Simulation summary

crystal, space group, case, functional, remark, result, experiment
cubic ZnO, F-43m, -, SCAN, -, theoretical smallest direct gap 1.082 eV, band gap = 3.27 eV (zinc blende)
CdPdAu6, I4/mmm, -, LAK, doubtful: it includes the strain energy of another functional's geometry, formation energy -0.1 eV/atom, -
hexagonal Sc4AlGaN2, P-6m2, -, r2SCAN meta-GGA, -, formation energy -1.3 eV/atom, -
tetragonal BaSb2O6, P4/mmm, -, r2SCAN meta-GGA, -, volume 14 Å³/atom, "BaSb2O6 (P-31m): volume = 15.59 Å³/atom (294 K, diffraction)"
cubic Ca6Pb2NF, Fm-3m, -, DFT-LDA, -, shear modulus (Hill average) 44.47 GPa; Young's modulus (Hill average) 104.8 GPa; elastic constant C11 107.8 GPa; elastic constant C12 27.58 GPa; elastic constant C44 47.61 GPa; Poisson's ratio (Hill average) 0.178, -
orthorhombic Ca2PdSi, Amm2, -, r2SCAN meta-GGA, -, formation energy -0.7 eV/atom, -
monoclinic ScInAu2O6, P2/m, -, DFT (PBEsol), doubtful, hole mass (harmonic mean over directions) 1.558 m_e, -
tetragonal AgInGeO4, I-4, -, r2SCAN+D3(BJ), -, theoretical band gap 1.0 eV, -
monoclinic CuNbO3, C2/m, (100) plane strained biaxially by -1.5%, r2SCAN meta-GGA, without LO-TO splitting, highest zone-center phonon frequency 882 cm-1, -
tetragonal SnGeSi4, I-4m2, (001) plane strained biaxially by -2.25%, DFT-LDA, -, "energy relative to the unstrained cell 10.66 meV/atom; mean in-plane stress, positive in tension -3.459 GPa", -
tetragonal AlP, P42/mnm, -, RS-DDH, -, theoretical smallest direct gap 2.594 eV, "AlP (zincblende, F-43m): smallest direct gap = 3.62 eV (300 K, excitonic gap, photoluminescence)"
Sc2S, P-3m1, +2.4% uniaxial strain along [1-100], TM, -, theoretical band gap 0.0 eV, -
VFeCoSn, F-43m, -, r2SCAN-L, -, net magnetic moment 0.5 μB/atom, -
tetragonal Ca4BiTe2Br, I4/mmm, -, HSE06 hybrid DFT, -, density 4.508 g/cm³; mean distance to the nearest neighbour 3.146 Å; lattice constant a 6.343 Å; lattice constant c 12.90 Å; mean distance from the Ca site to its 6 nearest neighbours 3.190 Å, -
tetragonal MgZr2Al, P4/mmm, -, LDA (VWN), -, density of states within about 0.2 eV of the Fermi level 0.700 states/eV per atom; mean Fermi velocity 3.473 10⁵ m/s, -
Ruddlesden-Popper K3Zn2F7, -, (100) plane strained biaxially by +0.8%, r2SCAN meta-GGA, -, lowest optical phonon at the zone centre (negative if imaginary) 64.76 cm⁻¹; mean electronic relative permittivity 2.158; long-wavelength refractive index (mean over directions) 1.469, -